Simulation summary

r²SCAN gives YCo2BC in Cmcm a mean atomic volume of 11.4 Å³/atom.

r2SCAN+rVV10 predicts that C7H8OS2 in Pca21, orthorhombic has a mean atomic volume of 9.9 Å³/atom.

r²SCAN gives Pd3Cu4Au4 in Immm a mean atomic volume of 14.7 Å³/atom.

r2SCAN+rVV10 gives C12H9Cl4NO in P-1 a mean atomic volume of 11.8 Å³/atom.

r²SCAN gives Hf6Co23 in Fm-3m a mean atomic volume of 12.8 Å³/atom.

r2SCAN+U+rVV10 predicts that Cl6CsNiRu in P312, trigonal has a mean atomic volume of 28.6 Å³/atom.

r²SCAN predicts that K2TiF6 in P-3m1 has a mean atomic volume of 14.4 Å³/atom. Experimentally, it has a volume of 14.63 Å³/atom (diffraction).

r²SCAN predicts that AsSiZr4 in P4/mcc, tetragonal has a mean atomic volume of 19.6 Å³/atom.